{"formula": "Cu6Ga2BiSb", "sg": "P-6m2", "xc": "r2SCAN", "formation energy from the elements [eV/atom]": 0.23}
{"formula": "ScN", "sg": "#136", "xc": "PBEsol", "mean atomic volume [Å³ per atom]": 14.5, "experiment": "ScN (Fm-3m): volume = 10.94 Å³/atom (diffraction)"}
{"formula": "elpasolite Cs2NaYbCl6", "case": "(001) biaxial strain, ε = +2.4%", "xc": "PBEsol", "remark": "doubtful", "m_h* (harmonic average over directions) [m_e]": 1.798}
{"formula": "GeSi7", "sg": "Cm", "case": "+1.6% biaxial strain in the (010) plane, other dimensions held", "xc": "LDA", "m_h* (harmonic average over directions) [m_e]": 0.191}
{"formula": "ZrTiNi4Te6", "sg": "#6", "xc": "OFR2", "remark": "doubtful: it includes the strain energy of another functional's geometry", "formation energy from the elements [eV/atom]": -0.54}
{"formula": "K4Pb4As2SbP", "sg": "#8", "xc": "HSE06", "computed energy band gap [eV]": 0.68}
{"formula": "Fe2InSe2", "sg": "#139", "xc": "revTPSS", "electronic density of states near the Fermi level (within about 0.2 eV) [states/eV per atom]": 0.426, "spin polarization ratio near the Fermi energy [%]": 36.31, "maximum local spin moment [μB]": 2.681}
{"formula": "C20H8I2Mn2O8S2", "sg": "#2", "xc": "rVV10", "remark": "doubtful", "electron effective mass m* [m_e]": 2.66}
{"formula": "FeCo5", "sg": "#65", "xc": "PBEsol", "bulk modulus B [GPa]": 235}
{"formula": "PbZnTe2", "sg": "#160", "xc": "HSE06+D3", "computed energy band gap [eV]": 1.16}
{"formula": "ScInBr6", "sg": "Fm-3m", "xc": "r2SCAN", "formation energy from the elements [eV/atom]": -1.39}
{"formula": "ordered Sn0.5Ge2.5C", "sg": "#25", "xc": "HSE06", "remark": "doubtful: it includes the strain energy of another functional's geometry", "formation energy from the elements [eV/atom]": 0.46}
{"formula": "IrNi7", "sg": "Fm-3m", "xc": "LDA", "net magnetization [μB/atom]": 0.48}
{"formula": "BiNbO4", "sg": "P-1", "case": "+1% biaxial strain in the (010) plane, other dimensions held", "xc": "PBEsol", "remark": "doubtful", "m_h* (harmonic average over directions) [m_e]": 1.305}
{"formula": "Co5Cu4", "sg": "#139", "xc": "WC", "net magnetization [μB/atom]": 0.93}
{"formula": "Cu3Mg", "sg": "Pm-3m", "xc": "PBEsol", "formation energy from the elements [eV/atom]": -0.05}
{"formula": "C6H6N2O2Te", "sg": "#2", "xc": "HSE06+D3(BJ)", "computed energy band gap [eV]": 2.97}
{"formula": "Ti4Co2AuIn4", "sg": "P2/m", "xc": "PBEsol+DMFT", "computed energy band gap [eV]": 0.00}
{"formula": "LiNb13O33", "sg": "#12", "xc": "r2SCAN+D3(BJ)", "computed energy band gap [eV]": 2.24}
{"formula": "TiSe", "sg": "#62", "case": "(001) biaxial strain, ε = -1.2%", "xc": "r2SCAN", "mean atomic volume [Å³ per atom]": 17.3, "experiment": "unstrained TiSe (Pnma): volume = 17.56 Å³/atom (diffraction)"}
{"formula": "Sc4ZrO", "sg": "#15", "xc": "LDA", "remark": "doubtful: it includes the strain energy of another functional's geometry", "formation energy from the elements [eV/atom]": -1.14}
{"formula": "Ta4V5", "sg": "#139", "xc": "PBEsol", "electronic density of states near the Fermi level (within about 0.2 eV) [states/eV per atom]": 1.538}
{"formula": "CdSn4Se5", "sg": "#87", "case": "(001) biaxial strain, ε = +0.75%", "xc": "r2SCAN", "remark": "doubtful: the cells may differ in a second way, such as a distortion that only some of them made, so their differences needn't come from the stated change", "mean atomic volume [Å³ per atom]": 27.3}
{"formula": "H-phase Ti2AlN", "case": "ε = +1.6% along [0001], all other strain components zero", "xc": "r2SCAN", "electronic density of states near the Fermi level (within about 0.2 eV) [states/eV per atom]": 0.461, "strain energy E_s [meV/atom]": 3.083, "uniaxial normal stress (compression negative) [GPa]": 4.747}
{"formula": "Mo5Al2C3", "sg": "R-3m", "case": "on the lattice of Cr5Al2C3", "xc": "PBEsol", "computed energy band gap [eV]": 0.00}
{"formula": "LiAgSr2Te2F2", "sg": "#115", "xc": "HSE06", "mean atomic volume [Å³ per atom]": 22.6}
{"formula": "GeMoF6", "sg": "R-3", "xc": "HSE06", "net magnetization [μB/atom]": 0.25}
{"formula": "Fe3CoPdCu", "sg": "P3m1", "xc": "PBEsol", "Hill shear modulus [GPa]": 69.27, "E_VRH [GPa]": 186.1, "stiffness matrix element C11 [GPa]": 341.2, "stiffness matrix element C12 [GPa]": 144.9, "stiffness matrix element C13 [GPa]": 112.6, "stiffness matrix element C33 [GPa]": 357.6}
{"formula": "NbW3S7Se", "sg": "#156", "case": "(0001) biaxial strain, ε = -0.75%", "xc": "r2SCAN+D3(BJ)", "lattice constant a [angstrom]": 3.202, "c lattice constant [angstrom]": 24.77, "crystallographic density D_x [g/cc]": 7.154, "mean nearest-neighbour distance [angstrom]": 2.426, "smallest first-neighbour distance of sulfur [angstrom]": 2.402, "d_max from S to its first coordination shell [angstrom]": 2.442}
{"formula": "HfZrTiNi4As3P", "sg": "#6", "case": "(001) biaxial strain, ε = -2%", "xc": "r2SCAN", "remark": "doubtful: the average over energy may be far from the value at the Fermi level itself, and can even change the other way", "electronic density of states near the Fermi level (within about 0.4 eV) [states/eV per atom]": 0.365}
{"formula": "B20 CoSi", "sg": "P213", "case": "-1% uniaxial strain along [111]", "xc": "MACE-MPA-0 (machine-learned potential)", "strain energy E_s [meV/atom]": 1.197, "uniaxial normal stress (compression negative) [GPa]": -3.598}
{"formula": "TaIr", "sg": "#221", "xc": "LDA", "formation energy from the elements [eV/atom]": -0.23}